First-principles data

Q: What does DFT-PBE give for Ti4NiCu3Al4 [Pm]?
A: The near-Fermi-level density of states (DOS, window half-width ≈ 0.4 eV) is 0.836 states/eV per atom, the spin polarization around the Fermi energy is 3.14 % and the highest spin moment of any atom is 0.819 Bohr magnetons.

Q: What does LAK give for pentlandite Co₉S₈ (-2% uniaxial strain along [001])?
A: The near-Fermi-level density of states (DOS, window half-width ≈ 0.4 eV) is 0.423 states/eV per atom.

Task: estimate the DFT-PBEsol result for Ti2TaVGe2Si6 [C2] (-3% uniaxial strain along [010]).
Answer: near-Fermi-level density of states (DOS, window half-width ≈ 0.4 eV) 0.320 states/eV per atom, energy difference ΔE with respect to the unstrained lattice 13.62 meV per atom and uniaxial stress (tension positive) -10.68 GPa

Task: estimate the PW91 result for AlFe₃H [No. 221] (no spin).
Answer: near-Fermi-level density of states (DOS, window half-width ≈ 0.4 eV) 1.706 states/eV per atom

Q: What does DFT-PBE give for WTaO4 [P-421m] (on the lattice of WIrO4)?
A: The near-Fermi-level density of states (DOS, window half-width ≈ 0.4 eV) is 0.382 states/eV per atom.

Task: estimate the DFT-r2SCAN result for C₂Mo₃N₄Ti₃ [No. 164] (+2.4% shear strain between [11-20] and [1-100]).
Answer: near-Fermi-level density of states (DOS, window half-width ≈ 0.4 eV) 0.429 states/eV per atom, energy difference ΔE with respect to the unstrained lattice 3.041 meV per atom and τ_shear 4.058 GPa

Q: What does DFT-PBEsol give for C₃Hf₃Mo₂N₃W [No. 157] (-2% biaxial strain in the (0001) plane)?
A: The near-Fermi-level density of states (DOS, window half-width ≈ 0.4 eV) is 0.348 states/eV per atom, the energy difference ΔE with respect to the unstrained lattice is 20.51 meV per atom and the avg. in-plane stress (+ = tension) is -15.29 GPa.

Q: What does rev-vdW-DF2 give for C₅Ge₃Si₆Sn₂ [No. 156] (+3% shear strain between [1-100] and [0001])?
A: The near-Fermi-level density of states (DOS, window half-width ≈ 0.4 eV) is 0.170 states/eV per atom, the energy difference ΔE with respect to the unstrained lattice is 0.328 meV per atom and the τ_shear is 0.116 GPa.

Experimentally, Co2O4Ti (alloy, Fd-3m) has an ordered moment of 2.11 μB (for Co, 1.6 K, neutron powder diffraction).
Q: What does DFT-PBEsol give for spinel Co₂O₄Ti [No. 227] (remark: doubtful)?
A: The near-Fermi-level density of states (DOS, window half-width ≈ 0.4 eV) is 0.671 states/eV per atom and the highest spin moment of any atom is 2.455 Bohr magnetons.

Task: estimate the DFT-PBEsol result for CsOs2S6 [Fd-3m].
Answer: near-Fermi-level density of states (DOS, window half-width ≈ 0.4 eV) 0.992 states/eV per atom

Q: What does DFT (LDA) give for Co₆Ge₆Sc [No. 191]?
A: The near-Fermi-level density of states (DOS, window half-width ≈ 0.4 eV) is 0.692 states/eV per atom.

Q: What does DFT-PBEsol give for HfV3O8 [P2/m]?
A: The near-Fermi-level density of states (DOS, window half-width ≈ 0.4 eV) is 0.502 states/eV per atom, the spin polarization around the Fermi energy is 93.39 % and the highest spin moment of any atom is 1.192 Bohr magnetons.